With r²SCAN+D3(BJ), we obtain for CdI2-type silicon disulfide [P-3m1] a mean atomic volume of 18 Å³ per atom. Experimentally, SiS2 (I-42d) has a volume of 21.34 Å³/atom (diffraction).
Calculations on LiO8 [C2] with DFT-PBEsol yield a mean atomic volume of 10 Å³ per atom.
Calculations on La2NiPtZn [Cm] with DFT (r2SCAN) yield a mean atomic volume of 22 Å³ per atom.
With r²SCAN+D3(BJ), we obtain for Ga2BrCl [Amm2] (remark: doubtful: it relaxed to a cell whose proportions differ from the given one's by over 8%) a mean atomic volume of 27 Å³ per atom.
With PET-OMAD-S (machine-learned potential), we obtain for B5Al2P4As3 [R3m] a mean atomic volume of 15 Å³ per atom.
With rev-vdW-DF2, we obtain for SbBP2 [P3m1] a mean atomic volume of 19 Å³ per atom.
Calculations on Al3Si [Pm-3m] with vdW-DF2 yield a mean atomic volume of 17 Å³ per atom.
Calculations on tungsten dinitride (WN2) [P-6m2] (ε_biax = -2.4% in the (10-10) plane) with DFT-PBEsol yield a mean atomic volume of 9 Å³ per atom. Measurements on unstrained WN2 (R-3m) find a volume of 13.18 Å³/atom (diffraction).
With MS0, we obtain for MgCu [Cmcm] a mean atomic volume of 16 Å³ per atom.
With DFT (LDA), we obtain for ordered Cd0.5Hg0.5Se0.75Te0.25 [P3m1] a mean atomic volume of 29 Å³ per atom.
With EAM (force field), we obtain for Pt5Cu [Amm2] a mean atomic volume of 14 Å³ per atom.
Calculations on Sn3HfO8 [P-4m2] (under 2.5 GPa) with DFT-PBEsol yield a mean atomic volume of 14 Å³ per atom.
With PBEsol+D3(BJ), we obtain for CsClF6 [R-3m] a mean atomic volume of 17 Å³ per atom.
With r²SCAN+rVV10, we obtain for Y2AuAg3 [P4mm] a mean atomic volume of 21 Å³ per atom.
With DFT-PBEsol, we obtain for SrSn2S3 [C2/m] a mean atomic volume of 25 Å³ per atom.
With DFT-PBEsol, we obtain for GeMg4SeTe4 [I4/mmm] (at 4 GPa) a mean atomic volume of 23 Å³ per atom.